At the PBEsol, Reuss's bound at 300 K level, LiCu₃Zn₂ in P3̄m1, No. 164 shows a bulk modulus in the Reuss approximation at room temperature calculated with the PBEsol functional of 100 GPa.

At the r²SCAN level, Ni3Si7 in Im-3m shows a ρ of 4.75 g/cm³, a decomposition energy ΔE_d (compound minus competing phases) of 296 meV per atom, a cohesive energy (E_coh) of 4.68 eV per atom and a N(E_F) of 0.49 per eV per atom.

According to HSE, RaTeI in C2/m, No. 12 has a calculated energy gap of 1.61 eV.

At the r²SCAN level, B2 TiRu in Pm3̄m, No. 221 shows a formation energy per atom of -0.83 eV per atom. As measured, TiRu (Pm-3m) has a formation enthalpy of -154 kJ/mol (calorimetry).

At the r²SCAN level, SrPb₄Be₁₆Ti₄O₂₉ in Cm, No. 8 shows a formation energy per atom of -2.79 eV per atom.

According to r²SCAN+rVV10, Cd₅Te₄Cl₂ in R3m, No. 160 has a m*_DOS,e of 0.12 m0, an effective electron mass m_n* in the direction of lowest mass of 0.13 m0, an electron effective mass in the heaviest direction of 0.13 m0, an energy separation to the next conduction band at the CBM of 1.06 eV, a hole DOS mass of 1.75 m0 and a minimum eigenvalue of the hole effective-mass tensor of 0.57 m0.

According to Boltzmann equation in PET-MAD, on a structure that the potential relaxed and DFT didn't, Li2Th3Sb2O4 in I4/mmm (temperature: 300) has a relative coherence contribution to the lattice thermal conductivity at room temperature (BTE, machine-learned potential) of 4 %, a Γ_4ph/Γ_total of heat-carrying modes (300 K, BTE, ML potential) of 6 % and a Λ_50 at room temperature (phonon BTE, MLIP) of 19.2 nm.

At the a learned potential, which relaxed it where DFT didn't level, CaReH₈ in I4mm, No. 107 shows a MLFF-relaxed volume of 8.81 Å³/atom, a formation energy (MLIP relaxation, no DFT) of -0.090 eV per atom and an energy above the hull after geometry optimization with a machine-learning force field alone of 115 meV per atom.

At the r²SCAN+rVV10 level, wurtzite LiCl shows a ρ of 1.75 g/cm³, a decomposition energy ΔE_d (compound minus competing phases) of 19 meV per atom and a cohesive energy (E_coh) of 3.57 eV per atom. When LiCl (Fm-3m) is measured, the cohesive energy is 689.66 kJ/mol (standard enthalpy of atomisation at 298 K). When LiCl (rock salt, Fm-3m) is measured, the density is 2.068 g/cm³ (295 K, X-ray density).

At the r²SCAN level, LiCu3Sn3O8 in R-3m shows a magnetization M of 0.00 Bohr magnetons per atom.

According to r²SCAN, MoCoB in Pnma has a compression modulus of 329 GPa.

At the phonons alone in r²SCAN, at 300 K level, LuYS₂ in P4/mmm, No. 123 shows a r2SCAN electron mean free path at room temperature of 3.7 nm.

At the r²SCAN+rVV10 level, LiCu₂P₂ in I4/mmm, No. 139 shows a formation energy per atom of -0.38 eV per atom.

At the HSE level, HfSnO₄ in Pnc2, No. 30 shows a calculated lowest direct bandgap of 4.84 eV, a ρ of 8.30 g/cm³ and a decomposition energy ΔE_d (compound minus competing phases) of 35 meV per atom.

According to r²SCAN+rVV10, KMnOBr2 in P4/mbm has a volume of 21.4 Å³/atom.

According to HSE06+D3, Ga(NH2)Te in Cmc21 has a calculated lowest direct bandgap of 3.12 eV, a ρ of 4.55 g/cm³ and a decomposition energy ΔE_d (compound minus competing phases) of -30 meV per atom.